According to PBEsol, CrNiAl2 (P4/mmm) has a net moment of 0.5 μB/atom.
According to SevenNet-l3i5 (machine-learned potential), Ce2CuAgO2S2 (P21/m) has a volume of 17 Å³/atom.
According to r²SCAN+SOC, Ru6PtNi2 (P-3m1) (P = 1.5 GPa) has a density of states within about 0.2 eV of the Fermi level of 1.227 states/eV per atom.
At the vdW-DF-cx level, Hf4ZrAg5 (P4/mmm) (remark: doubtful: it includes the strain energy of another functional's geometry) shows an energy of formation of 0.0 eV/atom.
At the PET-OMat-S (machine-learned potential) level, Al5N2P2Bi (I-4m2) shows an energy of formation of -0.5 eV/atom.
Measurements on Sb (Fm-3m) find a volume of 24.49 Å³/atom (diffraction). According to PBEsol, fcc elemental antimony (Fm-3m) has a volume of 26 Å³/atom.
At the r²SCAN+D3(BJ) level, Ba2SrI6 (P-62m) shows an energy of formation of -2.3 eV/atom.
At the CHGNet 0.3.0 (machine-learned potential) level, Nb4Ir4Ga2BiSb (I-4) shows a volume of 20 Å³/atom.
According to r²SCAN, Mg3Ag2P2S (P4/mmm) (at 4 GPa) has a change in volume of -4.386 %.
At the PBEsol+SOC level, PrSeCl (P4/nmm) shows a net moment of 0.7 μB/atom.
At the SCAN level, Bi2TeO6 (Aea2) shows a computed band gap of 1.9 eV.
At the PET-OMAD-S (machine-learned potential) level, RePt5 (P-62m) shows an elastic constant C44 of 56.17 GPa, a Poisson's ratio (Hill average) of 0.369, a longitudinal speed of sound in a polycrystal of 4.264 km/s, a transverse speed of sound in a polycrystal of 1.941 km/s and an elastic Debye temperature of 265.1 K.